Simulation summary

GGA-PBEsol run on monoclinic Hf₇TiC₆N₂ [#8], neutral carbon antisite on the nitrogen site (site 2 of 2), 32 atoms/cell finished: average DOS within approximately ±0.4 eV of the Fermi level = 0.155 states/eV per atom
mBEEF run on monoclinic MoVTe₄ [#8], 2D slab, 3 monolayers (remark: doubtful) finished: work function = 5.08 eV
r2SCAN+SOC run on tetragonal LaScAl₂ [#123] finished: computed E_gap = 0.00 eV
rev-vdW-DF2 run on monoclinic WMo₃Se₇Te [#6], neutral tungsten antisite on the molybdenum site (next to 6 Se), 24-atom supercell, referenced to the pure elements (remark: doubtful: it includes the strain energy of another functional's geometry) finished: defect formation energy = 0.39 eV
GGA-PBEsol run on hexagonal Gd₃FeAlS₇ [#173], neutral interstitial fluorine atom, 24 atoms/cell finished: maximum change in position of a host atom = 0.415 Å
LDA run on orthorhombic NaO₃ (sodium ozonide) [#44], (110) surface, 13.4 Å thick film finished: computed E_gap = 0.00 eV
GGA-PBEsol run on L12 TaCo3 [Pm-3m], Mn substituting for Co, 1 in 24 finished: substitution energy E_sub = 0.46 eV
LDA run on monoclinic HfZrSe₃Te [#12], 2D slab, number of layers: 1 (remark: doubtful: it includes the strain energy of another functional's geometry) finished: ΔH_f = -1.17 eV/atom
SevenNet-l3i5 (machine-learned potential) run on Ti5In4Al [P4/mmm] finished: mean atomic volume = 18.4 Å3/atom
r²SCAN run on tetragonal La₃Ga₄Cl [#140] finished: cell length a = 8.195 Å, unit-cell parameter c = 11.43 Å; vs measured: a = 8.195, c = 11.363 Å (293 K, diffraction)
r²SCAN run on tetragonal La₂Pt₃AgSi₄ [#115], neutral silicon vacancy (site 1 of 3), 40-atom supercell, referenced to the pure elements finished: defect formation energy = 1.78 eV
r²SCAN run on rhombohedral MnCr₂SnO₆ [#146], iron substitutional on chromium (site 2 of 2), 1 of 8 replaced finished: cell length a = 5.174 Å, unit-cell parameter c = 13.85 Å, average of the 6 shortest interatomic distances from the doping site = 2.043 Å, relative change in volume per atom = 0.389 %
mTASK run on Ba2ScPd4Sn3 [P-4m2] finished: average DOS within approximately ±0.4 eV of the Fermi level = 0.537 states/eV per atom
HSE run on hexagonal Y₅Si₃ [#193], platinum substitutional on silicon, 1 of 12 replaced finished: average DOS within approximately ±0.4 eV of the Fermi level = 0.489 states/eV per atom
HISS run on orthorhombic Ag₂Cu₇Al₃ [#44] finished: average DOS within approximately ±0.4 eV of the Fermi level = 0.217 states/eV per atom
GGA-PBEsol run on tetragonal AuAgIn (110) surface [#107], 9.0 Å thick film (remark: doubtful) finished: average DOS within approximately ±0.2 eV of the Fermi level = 0.285 states/eV per atom
HSE run on Hf5Mo5Ge6 [P321], neutral Mo-on-Hf antisite (8-fold site), 32-atom cell finished: average DOS within approximately ±0.4 eV of the Fermi level = 0.493 states/eV per atom
TM run on SrCuFeCoF8 [Cmm2] finished: average DOS within approximately ±0.4 eV of the Fermi level = 0.354 states/eV per atom, spin polarization around the Fermi energy = -89.62 %, maximum site-projected spin moment = 3.958 Bohr magnetons
r²SCAN run on monoclinic CePd₂In₈ [#12] finished: ΔH_f = -0.38 eV/atom
GGA-PBEsol run on tetragonal SnTe₃ (110) surface [#129], 9.3 Å thick film (remark: doubtful) finished: work function = 4.33 eV
GGA-PBEsol run on monoclinic La₆PtSe₅ (010) surface [#12], 19.1 Å thick film finished: E_surf = 0.96 J/m2
r²SCAN run on Pt₂NiAg, (11-20)-oriented film, thickness ≈ 8 Å, Cu substituted for the outermost Ag finished: computed E_gap = 0.00 eV
GGA-PBEsol run on triclinic Y₆RuI₁₀ [#2], neutral yttrium self-interstitial, 34-atom supercell, referenced to the pure elements finished: defect formation energy = 0.31 eV
GGA-PBEsol run on orthorhombic TiPt [#62] finished: mean atomic volume = 15.2 Å3/atom; vs measured: TiPt (Pm-3m): volume = 16.26 Å³/atom (diffraction)